formula; space group; experiment; method; volume [Å³/atom]
platinum silicide (PtSi); No. 194; PtSi (Pnma): volume = 14.95 Å³/atom (diffraction); r2SCAN; 15.8